DFT results

rhombohedral N4NbTi2V (R3m), biaxially strained by -1.5% in the (10-10) plane / BLYP / calculated band gap 0.00 eV
2H-Se2W, biaxially strained by +2.4% in the (0001) plane / PET-OMat-S+D3(BJ) (machine-learned potential) / V/N 20.7 Å3/atom [experiment: unstrained Se2W (P63/mmc): volume = 20.26 Å³/atom (diffraction)]